Computed values

Formula & Symmetry & Case & Theory & Remark & Result & lab value \\
\hline
Fe$_{6}$CoPt$_{5}$ & P4/mmm & - & EAM (force field) & - & V/N 12.5 Å3/atom & - \\
Mo2IrCo & P3m1 & - & PBEsol & - & DOS within ~0.2 eV of E$_{F}$ 0.964 states/eV per atom; ⟨v$_{F}$⟩ 3.518 10⁵ m/s; electron spin polarization in an energy window around E$_{F}$ -19.52 %; largest on-site spin moment 0.717 μ_B & - \\
Ca$_{2}$CuFe$_{2}$P$_{4}$ & Ibam & - & PBE & - & formation enthalpy -0.73 eV/atom & - \\
TaNbAsP & Imm2 & -1.2% biaxial strain in the (010) plane & PBE & - & DOS within ~0.2 eV of E$_{F}$ 0.143 states/eV per atom; strain-induced change in total energy 3.956 meV per atom; average in-plane stress (tensile positive) -3.291 GPa & - \\
HfZrMo2Si2 & Pmc21 & -0.8% biaxial strain in the (001) plane & LDA & - & DOS within ~0.4 eV of E$_{F}$ 0.473 states/eV per atom & - \\
potassium hexachlorostannate & Fm$\bar{3}$m & +2.4% uniaxial strain along [110], other dimensions held & GW (G0W0@PBE) & - & calculated E$_{g}$ 4.74 eV & - \\
ScNbC2 & R-3m & - & MACE-MPA-0 (machine-learned potential) & without LO-TO splitting & top zone-centre optical mode 642 cm^-1 & - \\
GaBP$_{2}$ & P$\bar{4}$m2 & - & PBE & - & single-crystal elastic constant C13 64.58 GPa; single-crystal elastic constant C33 216.9 GPa; single-crystal elastic constant C44 97.62 GPa; Poisson's ratio ν$_{H}$ in the Hill approximation 0.199; Vickers hardness H$_{V}$ from an empirical formula 12.38 GPa; polycrystalline P-wave velocity 7.657 km s⁻¹ & - \\
spinel silicon nitride & - & - & r2SCAN+D4 & - & formation enthalpy -1.25 eV/atom & formation enthalpy = -776 kJ/mol (powder, oxide melt drop solution calorimetry) \\
brownmillerite-type Sr$_{2}$In$_{2}$O$_{5}$ & - & +1.6% uniaxial strain along [100], other dimensions held & PBEsol & - & CBM effective mass 0.29 m₀ & - \\
mercury indium selenide & I$\bar{4}$ & +1.5% biaxial strain in the (001) plane & r²SCAN & - & strain-induced change in total energy 1.322 meV per atom; average in-plane stress (tensile positive) 0.490 GPa & - \\
ZrV3N4 & Pm-3m & - & MACE-MPA-0 (machine-learned potential) & without LO-TO splitting & top zone-centre optical mode 579 cm^-1 & - \\
AuIn$_{3}$ & I4/mmm & - & r²SCAN & doubtful: it includes the strain energy of another functional's geometry & structural energy difference relative to the C2/m form 98.04 meV per atom & - \\
aluminum antimonide & F$\bar{4}$3m & +2% biaxial strain in the (001) plane & r²SCAN & - & calculated density 4.096 g/cm³; ⟨d$_{NN}$⟩ 2.696 Å; shortest center-to-vertex distance in the Sb coordination polyhedron 2.696 Å; first-shell Sb bond distance (max.) 2.696 Å; ε$_{⊥}$ (normal to the (001) plane) -1.924 % & unstrained AlSb (F-43m): density = 4218 kg/m³ (298 K) \\
rock-salt sodium iodide & - & - & PBE+D3(BJ) & - & CBM effective mass 0.26 m₀ & - \\
B$_{5}$P$_{3}$As$_{2}$ & R3m & - & r²SCAN & - & CBM effective mass 0.31 m₀ & - \\
HfFe$_{2}$ & Fd$\bar{3}$m & - & RPBE & - & DOS within ~0.2 eV of E$_{F}$ 0.705 states/eV per atom; electron spin polarization in an energy window around E$_{F}$ -2.56 %; largest on-site spin moment 1.842 μ_B & - \\
LaFeS3 & R3m & at 4.5 GPa & PBE & - & V/N 18.3 Å3/atom & - \\
Hf$_{2}$WSiC$_{4}$ & P3m1 & - & PBEsol & - & DOS within ~0.2 eV of E$_{F}$ 0.457 states/eV per atom & - \\
GaY$_{2}$N$_{3}$ & P3m1 & - & PBEsol & - & single-crystal elastic constant C13 86.62 GPa; single-crystal elastic constant C33 237.6 GPa; single-crystal elastic constant C44 15.97 GPa & - \\
ScGaN$_{2}$ & P4/mmm & +4.5% biaxial strain in the (001) plane & PBEsol & - & strain-induced change in total energy 41.99 meV per atom; average in-plane stress (tensile positive) 13.09 GPa & - \\
Mg$_{2}$ZnO$_{3}$ & P$\bar{3}$m1 & +1% biaxial strain in the (11-20) plane & rigid-ion Morse (force field) & - & strain-induced change in total energy 2.024 meV per atom; average in-plane stress (tensile positive) 3.413 GPa & - \\
CsSnClIBr & P4/mmm & +1.2% uniaxial strain along [100] & r²SCAN & - & hole effective mass m$_{h}$* harmonically averaged over directions 0.052 m₀; axial stress under uniaxial loading (tensile positive) 0.512 GPa & - \\
β-pyrochlore KOs$_{2}$O$_{6}$ & - & - & PBEsol & - & V/N 14.2 Å3/atom & volume = 14.25 Å³/atom (diffraction) \\